Calculated properties

InGa2TeSe2, sheet / WC (remark: doubtful) / E_vac − E_CBM 3.99 eV
BaInVF6 (space group P312) / r2SCAN meta-GGA / E_f -3.18 eV/atom
Cr5Ge3 (space group I4/mcm, tetragonal) / DFT (PBEsol) / E_f -0.04 eV/atom
PdAgCuS4 (space group Imma, orthorhombic) / r2SCAN meta-GGA / d_max from Ag to its first coordination shell 2.486 Å
Tl4MnSnF12 (space group R-3m, rhombohedral), (0001)-plane biaxial strain: -1% / r2SCAN meta-GGA / mean atomic volume 17.2 Å^3/atom
Ge2S5 (space group C2/m, monoclinic) / PET-OMat-S (machine-learned potential) / mean atomic volume 25.0 Å^3/atom
Mo2Ti2S3Te5 (space group P3m1) / optB88-vdW / calculated band-gap energy 0.00 eV
MnFe2CoNi (space group Fmm2), +1% uniaxial strain along [010] / HSE06 hybrid DFT / net magnetic moment μ 2.36 μB/atom
WNb (space group Cmme, orthorhombic) / SCAN / DOS near E_F (about ±0.2 eV) 0.645 states/eV per atom / ⟨v_F⟩ 6.238 10⁵ m/s
Cu3Ga2Sb (space group P4/mmm, tetragonal) / HSE06 hybrid DFT / DOS near E_F (about ±0.2 eV) 0.291 states/eV per atom
AuRh7 (space group Fm-3m), +1.2% uniaxial strain along [110] / DFT-LDA / calculated band-gap energy 0.00 eV
ScCsTe2O8 (space group P-3m1, trigonal) / HSE06+BSE / ground-state direct-exciton binding energy 2.162 eV / first bright exciton energy E_X 2.641 eV / refractive index n at 589 nm with electron-hole interaction 1.815
anticotunnite Li2O / r2SCAN meta-GGA / mean atomic volume 7.6 Å^3/atom; vs experiment: Li2O (Fm-3m): volume = 8.22 Å³/atom (diffraction)
Na4BaAs2 (space group R-3m, rhombohedral) / r2SCAN meta-GGA / mean atomic volume 26.9 Å^3/atom
Pb4SbBr5 (space group C2/m, monoclinic), lattice fixed to that of Ba4SbBr5 / DD-RSH-CAM+SOC / calculated minimum direct energy gap 0.554 eV
Nb3VCr2Co2 (space group Cmmm, orthorhombic) / PET-OMat-S (machine-learned potential) / mean atomic volume 14.0 Å^3/atom